Calculated properties

Compound & Symmetry & Case & lab value & Theory & Remark & Volume per atom [Å3/atom] \\
\hline
L12 FePt3 & Pm-3m & +0.8% biaxial strain in the (001) plane & unstrained FePt3 (Pm-3m): volume 14.42 Å³/atom (diffraction) & DFT-HSE06 & not the ground state & 15 \\